crystal	space group	case	experiment	method	cell volume per atom [Å^3/atom]
L10 VPt	-	under biaxial strain of +1.5% in the (100) plane	unstrained VPt (P4/mmm): volume 14.08 Å³/atom (diffraction)	HSE12s	14
trigonal ordered CuS₀.₂₅Se₀.₂₅Te₀.₅	P3m1	-	-	MACE-MPA-0 (machine-learned potential)	22
Ge3Si3C2	Pmm2	at 6 GPa	-	HSE12s	15
tetragonal LiMgLaPd₂	I4̄m2	uniaxial [100] strain of +0.8%	-	DFT-PBEsol	20